{"compound": "ZnTiN2", "space_group": "Pna21", "system": "(010) surface, ending in ZnTiN2 over ZnTiN2, pattern: 1 of 2 that end so, from the bulk band edges", "method": "r2SCAN", "ionization potential (IP) [eV]": 4.83}
{"compound": "Ge2SeS", "space_group": "P21/m", "system": "(103) surface, ending in Se over S, from the bulk band edges", "lab value": "Ge2SeS (alloy, Pnma): ionisation energy = 5.6 eV (XPS)", "method": "HSE06", "ionization potential (IP) [eV]": 5.62}
{"compound": "Sr2NbMoO6", "space_group": "C2/m", "system": "(100) slab, Sr2O2 termination above 2 O, from the bulk band edges", "method": "r2SCAN+U", "ionization potential (IP) [eV]": 2.50}
{"compound": "antifluorite Mg2Ge", "space_group": "Fm-3m", "system": "(110) surface, ending in Mg2Ge over Mg2Ge, from the bulk band edges", "method": "r2SCAN", "ionization potential (IP) [eV]": 4.03}
{"compound": "Al2AsP", "space_group": "I-42d", "system": "(102) slab, Al2AsP termination above Al2AsP, from the bulk band edges", "method": "r2SCAN", "ionization potential (IP) [eV]": 5.77}
{"compound": "orthorhombic InVO4", "system": "(011) slab, 2 O termination above 2 O and V, from the bulk band edges", "method": "HSE06", "ionization potential (IP) [eV]": 9.11}
{"compound": "Mn3SiO4F2", "space_group": "Pnma", "system": "(010) slab, Mn termination above F, from the bulk band edges", "method": "HSE06", "ionization potential (IP) [eV]": 5.81}
{"compound": "Mg3BiSb", "space_group": "P3m1", "system": "(10-11) slab, Mg termination above Bi, from the bulk band edges", "method": "r2SCAN+rVV10", "ionization potential (IP) [eV]": 3.67}
{"compound": "RuP3", "space_group": "P-1", "system": "(001) slab, P termination above Ru, from the bulk band edges", "method": "HSE06", "ionization potential (IP) [eV]": 5.88}
{"compound": "PtS", "space_group": "P42/m", "system": "(001) slab, a half layer of Pt termination above 2 S, from the bulk band edges", "method": "HSE06", "ionization potential (IP) [eV]": 6.32}
{"compound": "Ca4N2S", "space_group": "Cmcm", "system": "(001) slab, CaS termination above Ca, from the bulk band edges", "method": "r2SCAN", "ionization potential (IP) [eV]": 2.77}
{"compound": "C10H8CoN6O4S2", "space_group": "P-1", "system": "(111) slab, H (out of CHN) termination above H and C, from the bulk band edges", "method": "r2SCAN+rVV10", "ionization potential (IP) [eV]": 5.24}
{"compound": "BaSc4Si5O17", "space_group": "P21/m", "system": "(010) slab, a half layer of O termination above ScO, from the bulk band edges", "method": "HSE06", "ionization potential (IP) [eV]": 8.75}
{"compound": "double perovskite Ba2NiMoO6", "space_group": "Fm-3m", "system": "(110) slab, 2 O termination above Ba2NiMoO2, from the bulk band edges", "method": "HSE06", "ionization potential (IP) [eV]": 6.97}
{"compound": "C12H8Ca2O6", "space_group": "P21/c", "system": "(011) surface, ending in HO (out of CHO) over H (out of CH), Ca, O, HO, H and O, from the bulk band edges", "method": "HSE06", "ionization potential (IP) [eV]": 6.18}
{"compound": "Bi6ZnO8(SO4)2", "space_group": "C2", "system": "(20-1) slab, Bi termination above O, from the bulk band edges", "method": "r2SCAN", "ionization potential (IP) [eV]": 5.56}
{"compound": "Ag2InBSe4", "space_group": "I-4", "system": "(101) slab, Se termination above B, Se and In, from the bulk band edges", "method": "HSE06", "ionization potential (IP) [eV]": 6.11}
{"compound": "SrCr2(P2O7)2", "space_group": "P-1", "system": "(001) slab, a half layer of SrCr termination above O, from the bulk band edges", "method": "r2SCAN+U", "ionization potential (IP) [eV]": 4.62}
{"compound": "La3AgGeS7", "space_group": "P63", "system": "(11-20) slab, La termination above S, from the bulk band edges", "method": "HSE06", "ionization potential (IP) [eV]": 4.79}
{"compound": "corundum-type Mg4Ta2O9", "system": "(10-11) slab, O (out of 3 O) termination above Mg (out of Mg2Ta), O (out of 3 O), 2 O (out of 3 O), MgTa (out of Mg2Ta), 2 O (out of 3 O) and Mg2Ta, from the bulk band edges", "method": "r2SCAN", "ionization potential (IP) [eV]": 7.14}
{"compound": "paratellurite (TeO2)", "system": "(101) slab, Te termination above O, from the bulk band edges", "method": "r2SCAN", "ionization potential (IP) [eV]": 6.50}
{"compound": "LaY15O24", "space_group": "C2", "system": "(001) surface, ending in YO2 over O, from the bulk band edges", "method": "HSE06", "ionization potential (IP) [eV]": 5.79}
{"compound": "PbPo", "space_group": "Fm-3m", "system": "(100) surface, ending in PbPo over PbPo, from the bulk band edges", "method": "r2SCAN+rVV10", "ionization potential (IP) [eV]": 4.74}
{"compound": "FeSbO4", "space_group": "Cmmm", "system": "(111) slab, 2 O termination above FeSb, from the bulk band edges", "method": "HSE06", "ionization potential (IP) [eV]": 8.34}